| compound | symmetry | case | theory | remark | result | measured |
|---|---|---|---|---|---|---|
| YSc2N3 (yttrium scandium nitride) | C2/c | - | mBJ | doubtful | electron effective mass m* 0.33 m0 | - |
| PdNi3Ge2Si2 | Pm | - | DFT (PBE) | - | atomic volume 14 Å^3/atom | - |
| ordered Zr0.8Ti0.2O2 | R-3m | - | SevenNet-l3i5 (machine-learned potential) | - | atomic volume 11 Å^3/atom | - |
| WCrO6 (tungsten chromium oxide) | Amm2 | - | optB88-vdW | - | reciprocal of the direction-averaged inverse hole effective mass 1.554 m0 | - |
| ordered Zn0.25Cd0.75Te | P-43m | -2.4% uniaxial deformation along [110] | DFT (PBE) | - | atomic volume 35 Å^3/atom | - |
| La2FeAlO6 (lanthanum iron aluminum oxide) | P4/mmm | - | TPSS | doubtful: it includes the strain energy of another functional's geometry | E_form -2.9 eV per atom | - |
| Sc2InGaSe6 | R3 | -1% biaxial strain in the (0001) plane | DFT (PBEsol) | doubtful: the gap is so narrow that the bands may be inverted | electron effective mass m* 0.45 m0 | - |
| Ti3SiO8 | C2/m | biaxial ε_∥ = +1.6%, (001) plane | HSE06 hybrid DFT | - | theoretical bandgap energy 2.9 eV | - |
| ordered CsSnBr1.5I1.5 | Pmmm | +1.5% biaxial (001) strain at constant perpendicular cell length | HSE06@PBE | - | theoretical bandgap energy 1.1 eV | unstrained CsSnBr1.5I1.5 (alloy, Pm-3m): band gap = 1.56 eV (diffuse reflectance) |
| La3Zr3In2C2 (lanthanum zirconium indium carbide) | P-4m2 | - | r2SCAN meta-GGA | - | E_form -0.4 eV per atom | - |
| InAlO3 (indium aluminum oxide) | P6_3/mmc | biaxial ε_∥ = -1%, (0001) plane | DFT (PBEsol) | - | electron effective mass m* 0.27 m0 | - |
| Zn3SeTe2 | Cmc2_1 | +4.5% biaxial (001) strain at constant perpendicular cell length | PBE+D3 | - | strain energy 38.30 meV atom⁻¹; average in-plane normal stress (+ tensile, − compressive) 4.432 GPa | - |
| LaYPt4Si4 (lanthanum yttrium platinum silicide) | Cmmm | - | r2SCAN meta-GGA | - | unit-cell edge length a 6.053 Å; b lattice parameter 9.943 Å; c-axis length 6.043 Å; ρ_calc 10.23 g/cm^3; average nearest-neighbor distance 2.584 Å; minimum first-shell distance around Pt 2.405 Å | - |
| Pd-Ag-Co-In compound Pd3AgCoIn | P3m1 | - | DFT (PBE) | - | atomic volume 16 Å^3/atom | - |
| Y-Pd-In-Sn compound Y2PdInSn4 | P4/mmm | - | DFT (PBE) | - | theoretical bandgap energy 0.0 eV | - |
| Sc-Cu compound ScCu2 | I4/mmm | at 10 GPa | PET-OMAD-S (machine-learned potential) | - | atomic volume 13 Å^3/atom | - |
| SnO2 (tin oxide) | P3_121 | biaxial ε_∥ = +0.5%, (10-10) plane | DFT (PBE) | - | atomic volume 19 Å^3/atom | unstrained SnO2 (P42/mnm): volume = 11.92 Å³/atom (diffraction) |
| Au-Ag-In compound AuAgIn3 | C2 | - | r2SCAN meta-GGA | - | density of states N(E) averaged over approximately E_F ± 0.2 eV 0.377 states/eV per atom | - |
| WC-type VN | P-6m2 | - | rSCAN | - | E_form -1.4 eV per atom | VN (face centred cubic, Fm-3m): formation enthalpy = -218 kJ/mol |
| HgSn3S4 (mercury tin sulfide) | R-3m | - | MACE-MPA-0 (machine-learned potential) | - | E_form -0.3 eV per atom | - |
| K2Hg3Ge2S8 | C2 | -3% uniaxial strain along [100] | CHGNet 0.3.0 (machine-learned potential) | - | strain energy 0.615 meV atom⁻¹; tension-positive uniaxial stress -0.177 GPa | - |
| Ba2AlTaO6 (barium aluminum tantalum oxide) | Fm-3m | - | AM05 | - | E_form -3.1 eV per atom | - |
| wüstite (FeO) | - | +4.5% [111] uniaxial strain, lateral dimensions fixed | DFT (PBE) | - | magnetic moment 2.0 μB per atom | - |
| Ti-Nb compound Ti5Nb3 | Pm | - | DFT (PBEsol) | - | density of states N(E) averaged over approximately E_F ± 0.2 eV 1.198 states/eV per atom | - |